formula & space group & system & theory & result & experiment \\
\hline
ScSbSe$_{3}$ & R3m & at 8 GPa & r2SCAN meta-GGA & lattice constant a 3.773 Å; lattice constant c 27.05 Å; density 6.029 g/cm³; mean distance to the nearest neighbour 2.631 Å; mean distance from the Sc site to its 6 nearest neighbours 2.774 Å & - \\
HfTi2N3 & Immm & +1.2% uniaxial strain along [100] & DFT (PBE) & lattice constant a 3.125 Å; lattice constant b 4.351 Å; lattice constant c 9.224 Å; density 8.374 g/cm³; mean distance to the nearest neighbour 2.155 Å; shortest distance from Ti to its first shell of neighbours 2.144 Å & - \\
C15 Cr$_{2}$Nb & Fd$\bar{3}$m & - & DFT (PBE) & lattice constant a 6.941 Å; density 7.823 g/cm³; mean distance to the nearest neighbour 2.595 Å; shortest distance from Cr to its first shell of neighbours 2.454 Å; longest distance from Cr to its first shell of neighbours 2.454 Å & a = 6.99 Å, density 7.7 g/cm³ \\
monoclinic indium monoselenide & - & at 1 GPa & PBE+D3(BJ) & lattice constant a 11.92 Å; lattice constant b 4.128 Å; lattice constant c 4.354 Å; density 6.436 g/cm³; mean distance to the nearest neighbour 2.676 Å; shortest distance from Se to its first shell of neighbours 2.676 Å & InSe (phase not stated) at ambient pressure: density 5560 kg/m³, or 5.56 g/cm³ \\
NaRbCO$_{3}$ & P3m1 & -1% uniaxial strain along [0001] & DFT (PBEsol) & lattice constant a 5.563 Å; lattice constant c 7.029 Å; density 2.970 g/cm³; mean distance to the nearest neighbour 1.752 Å; shortest distance from Na to its first shell of neighbours 2.408 Å; longest distance from Na to its first shell of neighbours 3.418 Å & - \\
Zr$_{3}$CN$_{2}$ & P$\bar{3}$m1 & -0.75% biaxial strain in the (11-20) plane & DFT (PBEsol) & lattice constant a 3.238 Å; lattice constant c 7.877 Å; density 7.238 g/cm³; mean distance to the nearest neighbour 2.267 Å; shortest distance from N to its first shell of neighbours 2.256 Å; longest distance from N to its first shell of neighbours 2.323 Å & - \\
Al$_{2}$InAsSb$_{2}$ & Cm & - & r2SCAN meta-GGA & lattice constant a 14.38 Å; lattice constant b 4.330 Å; lattice constant c 6.132 Å; density 4.675 g/cm³; mean distance to the nearest neighbour 2.575 Å; β of the conventional cell 114.9 ° & - \\
Pb$_{3}$CoSb & P4$_{2}$/mnm & - & DFT (PBE) & lattice constant a 11.38 Å; lattice constant c 3.999 Å & - \\
Ir$_{5}$Ce & P6/mmm & at 20 GPa & r2SCAN meta-GGA & lattice constant a 5.131 Å; lattice constant c 4.264 Å; density 18.80 g/cm³; mean distance to the nearest neighbour 2.642 Å; shortest distance from Ir to its first shell of neighbours 2.566 Å; longest distance from Ir to its first shell of neighbours 2.596 Å & Ir5Ce (P6/mmm) at ambient pressure: a = 5.282, c = 4.328 Å (diffraction) \\
ZnMnO$_{3}$ & R32 & -1.5% biaxial strain in the (0001) plane & DFT (PBEsol) & lattice constant a 4.924 Å; lattice constant c 13.44 Å; density 5.942 g/cm³; mean distance to the nearest neighbour 1.901 Å; shortest distance from Zn to its first shell of neighbours 1.961 Å; longest distance from Zn to its first shell of neighbours 2.192 Å & - \\
InSb (indium antimonide) & C2/m & - & DFT (PBEsol) & lattice constant a 4.991 Å; lattice constant b 3.945 Å; lattice constant c 5.363 Å; density 7.472 g/cm³; mean distance to the nearest neighbour 3.181 Å; β of the conventional cell 95.17 ° & InSb (zincblende, F-43m): density 5780 kg/m³ (298 K) \\
AlGaO$_{3}$ & R$\bar{3}$ & at 1.5 GPa & DFT (PBEsol) & lattice constant a 4.877 Å; lattice constant c 13.23 Å; density 5.292 g/cm³; mean distance to the nearest neighbour 1.879 Å; shortest distance from O to its first shell of neighbours 1.871 Å; longest distance from O to its first shell of neighbours 2.097 Å & - \\